{"formula": "TaOS", "sg": "Cmmm", "xc": "SevenNet-0 (machine-learned potential)", "Hill shear modulus [GPa]": 52.04, "isotropic Young's modulus in the Voigt–Reuss–Hill (VRH) scheme [GPa]": 143.2}
{"formula": "nickel(II) oxide", "sg": "R3̄m", "xc": "DFT (PBE)", "Hill shear modulus [GPa]": 76.65, "isotropic Young's modulus in the Voigt–Reuss–Hill (VRH) scheme [GPa]": 203.4, "elastic tensor component C11 [GPa]": 295.7, "elastic tensor component C12 [GPa]": 141.4, "elastic tensor component C13 [GPa]": 155.1, "elastic tensor component C33 [GPa]": 270.7, "expt.": "shear modulus 90.77 GPa (298 K, Voigt-Reuss-Hill average of measured pseudocubic elastic constants), Young's modulus 231.9 GPa (single crystal, 298 K, Voigt-Reuss-Hill average of measured pseudocubic elastic constants)"}
{"formula": "gallium scandium indium nitride GaSc₄InN₆", "sg": "C2/m", "xc": "PET-OMAD-S (machine-learned potential)", "Hill shear modulus [GPa]": 121.1, "isotropic Young's modulus in the Voigt–Reuss–Hill (VRH) scheme [GPa]": 303.0, "Poisson's ratio (Voigt–Reuss–Hill average)": 0.251, "aggregate compressional wave velocity VP [km/s]": 8.080, "transverse acoustic velocity vT in polycrystalline form [km/s]": 4.660, "Debye temperature from elastic constants [K]": 690.0}
{"formula": "zinc metasilicate", "sg": "R3m", "xc": "SevenNet-l3i5+D3(BJ) (machine-learned potential)", "Hill shear modulus [GPa]": 26.10, "isotropic Young's modulus in the Voigt–Reuss–Hill (VRH) scheme [GPa]": 70.60, "elastic tensor component C11 [GPa]": 229.6, "elastic tensor component C12 [GPa]": 172.1, "elastic tensor component C13 [GPa]": 34.79, "elastic tensor component C33 [GPa]": 50.62}
{"formula": "indium aluminum antimonide InAl₃Sb₄", "sg": "P4̄m2", "case": "constrained to the GaAl₃Sb₄ lattice", "xc": "PET-MAD-S 1.6 (machine-learned potential)", "Hill shear modulus [GPa]": 23.81, "isotropic Young's modulus in the Voigt–Reuss–Hill (VRH) scheme [GPa]": 62.90, "elastic tensor component C11 [GPa]": 96.88, "elastic tensor component C12 [GPa]": 31.09, "elastic tensor component C13 [GPa]": 48.12, "elastic tensor component C33 [GPa]": 77.49}
{"formula": "nickel cobalt silicide NiCo₂Si₂", "sg": "P3m1", "xc": "MACE-MPA-0 (machine-learned potential)", "Hill shear modulus [GPa]": 69.93, "isotropic Young's modulus in the Voigt–Reuss–Hill (VRH) scheme [GPa]": 187.2, "elastic tensor component C11 [GPa]": 311.8, "elastic tensor component C12 [GPa]": 176.0, "elastic tensor component C13 [GPa]": 102.2, "elastic tensor component C33 [GPa]": 350.7}
{"formula": "calcium manganese cobalt oxide Ca₂MnCoO₆", "sg": "P4/mmm", "xc": "PET-OMat-S (machine-learned potential)", "Hill shear modulus [GPa]": 46.90, "isotropic Young's modulus in the Voigt–Reuss–Hill (VRH) scheme [GPa]": 124.3, "elastic tensor component C11 [GPa]": 201.4, "elastic tensor component C12 [GPa]": 45.23, "elastic tensor component C13 [GPa]": 93.10, "elastic tensor component C33 [GPa]": 216.8}
{"formula": "rhombohedral antimony", "sg": "R3̄m", "xc": "DFT (PBE)", "Hill shear modulus [GPa]": 23.62, "isotropic Young's modulus in the Voigt–Reuss–Hill (VRH) scheme [GPa]": 57.70, "elastic tensor component C11 [GPa]": 88.81, "elastic tensor component C12 [GPa]": 23.81, "elastic tensor component C13 [GPa]": 19.99, "elastic tensor component C33 [GPa]": 36.10, "expt.": "shear modulus 19.61 GPa (polycrystal, 298 K), Young's modulus 77.8 GPa, C11 99.4 GPa (295 K, quoted from Pace et al.), C12 34.5 GPa (single crystal, 295 K), C13 27.6 GPa (α-As type), C33 42.7 GPa (trigonal, single crystal, 298 K, adiabatic)"}
{"formula": "intermetallic Ag₃Cu₂NiSn₂", "sg": "Pm", "xc": "PET-OMat-S (machine-learned potential)", "Hill shear modulus [GPa]": 23.82, "isotropic Young's modulus in the Voigt–Reuss–Hill (VRH) scheme [GPa]": 65.47}
{"formula": "intermetallic TiMoNi₄", "sg": "F4̄3m", "xc": "PET-OMat-S (machine-learned potential)", "Hill shear modulus [GPa]": 91.74, "isotropic Young's modulus in the Voigt–Reuss–Hill (VRH) scheme [GPa]": 238.2, "elastic tensor component C11 [GPa]": 300.8, "elastic tensor component C12 [GPa]": 144.8, "elastic tensor component C44 [GPa]": 102.3, "Poisson's ratio (Voigt–Reuss–Hill average)": 0.298}
{"formula": "indium aluminum sulfide InAlS₃", "sg": "P6₃/mmc", "xc": "PET-OMat-S (machine-learned potential)", "Hill shear modulus [GPa]": 32.31, "isotropic Young's modulus in the Voigt–Reuss–Hill (VRH) scheme [GPa]": 85.13, "elastic tensor component C11 [GPa]": 114.8, "elastic tensor component C12 [GPa]": 75.24, "elastic tensor component C13 [GPa]": 44.20, "elastic tensor component C33 [GPa]": 141.8}
{"formula": "TlPbBr3", "sg": "Pm-3m", "xc": "DFT (PBE)", "Hill shear modulus [GPa]": 6.40, "isotropic Young's modulus in the Voigt–Reuss–Hill (VRH) scheme [GPa]": 17.30, "elastic tensor component C11 [GPa]": 45.49, "elastic tensor component C12 [GPa]": 6.28, "elastic tensor component C44 [GPa]": 2.31, "Poisson's ratio (Voigt–Reuss–Hill average)": 0.351}